Within HSE12s+SOC, SrCa2Cu3O6 (space group C2/m) is found to have a calculated band gap of 0.00 eV. Within r²SCAN, Zr₈N₂O (space group C2/m) is found to have a calculated band gap of 0.00 eV. Within HSE, Y5PdCu4 (space group P4/mmm) is found to have a calculated band gap of 0.00 eV. Within HSE, ZrS (space group P4/nmm) is found to have a calculated band gap of 0.00 eV. As measured, ZrS (NaCl type, Fm-3m) has a band gap of 0 eV (a metal, no gap). Within HSE, SrPd₂ZnAl (100) (space group I4̄m2) (slab thickness = 8.3 Å) is found to have a calculated band gap of 0.00 eV. Within GGA-PBEsol, a (010) surface slab of La₃Bi₇ (ca. 13 Å thick) is found to have a calculated band gap of 0.00 eV. Hf₅TiN₅ (100) (space group C2/m) (slab thickness = 4.7 Å) was studied in r2SCAN+SOC, where its calculated band gap equals 0.00 eV. Within HSE12s+SOC, the (010) surface of ZrNb2C3 (space group Immm) (9.0 Å film) is found to have a calculated band gap of 0.00 eV. Within HSEsol+SOC, a (110) surface slab of Sc₅GeS₄ (≈12-Å-thick layer, film plane {210} in the underlying cubic frame) is found to have a calculated band gap of 0.00 eV. monoclinic WP₂ (010) (slab thickness = 4.7 Å) was studied in GGA-PBEsol, where its calculated band gap equals 0.00 eV. In experiments on bulk WP2 (Cmc21), the band gap is 0 eV (a metal, no gap). Ti₃Se (010) (space group Cmcm) (slab thickness = 14.1 Å) was studied in HSE, where its calculated band gap equals 0.00 eV. Ag₈CuSn₂ (space group C2/m) was studied in HSE, where its calculated band gap equals 0.00 eV. Within HSE, BaNi₃ (101̄0) (space group R3̄m) (slab thickness = 11.7 Å) is found to have a calculated band gap of 0.00 eV. Na2MoCl4F2 (space group C2/m) was studied in PBEsol+DMFT, where its calculated band gap equals 0.00 eV. Within WC, Rh₂Pt (space group I4/mmm) is found to have a calculated band gap of 0.00 eV. Within HSE12s, GaAl₂As₂Sb (010) (space group Imm2) (slab thickness = 6.2 Å) is found to have a calculated band gap of 0.41 eV.